Computed values

revPBE+D3 predicts that an isolated sheet of BiSbSeTe₂ (space group R3m, no. 160) (2-layer-thick film) (remark: doubtful) has an E_vac − E_VBM of 5.18 eV.
DFT-PBE predicts that the (010) surface plane of AgLi₂Cl₃ (space group Immm, no. 71) (5.2 Å thick film) has an EA of 2.64 eV.
DFT-PBEsol predicts that a neutral Mo antisite on the Si site in β-MoSi₂ (27-atom supercell) has an average nearest-neighbor outward relaxation at the defect site of 0.021 Å and a maximum host-atom displacement Δr_max of 0.076 Å.
HSE06@PBE predicts that an isolated sheet of ordered Hf₀.₅Zr₀.₅Se₂ (space group C2/m, no. 12) (1 monolayer) has a computed direct gap E_g,dir of 1.410 eV.
HSE06@PBE predicts that the (100) surface plane of Al₂GaAs₃ (space group I-4m2, no. 119) (4.1 Å thick film) has an EA of 3.43 eV.
DFT-PBE gives the (100) surface plane of NiIrGe₂ (space group Pmn2₁, no. 31) (5.4 Å thick film) a DOS near E_F (about ±0.2 eV) of 0.507 states/eV per atom.
r2SCAN+D3(BJ)-ATM predicts that the (001) surface plane of orthorhombic perovskite ScLaO₃ (8.5 Å thick film) has an E_vac − E_VBM of 5.95 eV.
DFT-PBEsol predicts that an isolated sheet of GaSBr has an EA of 4.89 eV.
DFT-r2SCAN predicts that Sb on the Mg site in chalcopyrite SnMgAs₂ (space group I-42d, no. 122) (substitution level 1/8) has a length of lattice vector a of 6.210 Å, a cell parameter along the c axis of 11.76 Å, an average distance from the dopant site to its 4 nearest neighbors of 2.753 Å and a volume change per atom of 2.515 %.
DFT-PBE predicts that Si₂CGe (space group R3m, no. 160) has a cell volume per atom of 16.2 Å³ per atom.
DFT-PBE gives the (100) surface plane of MoGeSi (space group I4mm, no. 107) (6.6 Å thick film) a surface energy of 2.24 J m-2.
DFT (LDA) gives the (100) surface plane of Si₂CN₄ (space group Aea2, no. 41) (13.8 Å thick film) an E_vac − E_VBM of 6.84 eV.
DFT-PBEsol gives the (11-20) surface plane of InCuO₂ (space group R3m, no. 160) (6.9 Å thick film) an E_vac − E_VBM of 4.66 eV.
DFT (LDA) predicts that a neutral Li interstitial in orthorhombic PdSe2 (space group Pbca) (24-atom cell) has a DOS near E_F (about ±0.4 eV) of 0.579 states/eV per atom.
DFT-r2SCAN predicts that wurtzite-stannite MnCu₂GeS₄ has a cell volume per atom of 19.0 Å³ per atom.
DFT-r2SCAN predicts that the (100) surface plane of ScPO₄ (space group I-4, no. 82) (11.4 Å thick film) has an E_vac − E_VBM of 6.74 eV.
PET-MAD-S 1.6 (machine-learned potential) gives a neutral F interstitial defect in SnGe₂ (space group P3m1, no. 156) (Ge-rich limit, 24-atom supercell) a defect formation enthalpy ΔH_f of -2.20 eV.
HSE06@PBE predicts that the (100) surface plane of TeSe (space group C2, no. 5) (22.3 Å thick film) has a computed band gap of 0.71 eV. Measurements on bulk Se0.5Te0.5 (alloy, P3121) find an optical gap of 0.75 eV (approximate, nominal composition, optical absorption).
rev-vdW-DF2 predicts that a sheet of BN (space group P-6m2) (4 layers) has a computed band gap of 4.29 eV. When BN (P-6m2) is measured, the optical gap is 6.1 eV (film, 1 layer, 10 K, deep-UV reflectance and photoluminescence).
DFT-PBE predicts that Al₂InScO₆ (space group R3, no. 146) has a cell volume per atom of 10.3 Å³ per atom.
DFT-PBEsol gives the (010) surface plane of Nb₃Ti₂CN₄ (space group Immm, no. 71) (6.5 Å thick film) a DOS near E_F (about ±0.2 eV) of 0.427 states/eV per atom.
GFN1-xTB (tight binding) gives Ga substituting for Ge in Ge (space group R-3m) (under +1.6% of biaxial strain in the (111) plane, 12.5% Ga) a computed E_LUMO − E_HOMO of 0.000 eV.
r2SCAN+D3(BJ) gives W₃NbTe₈ (space group Pm, no. 6) a length of lattice vector a of 6.392 Å, a lattice constant b of 3.528 Å and a cell parameter along the c axis of 13.70 Å.
DFT (LDA) gives an isolated sheet of InBiSe₃ (biaxially strained in-plane by -0.8%) (remark: doubtful) an E_vac − E_VBM of 6.30 eV.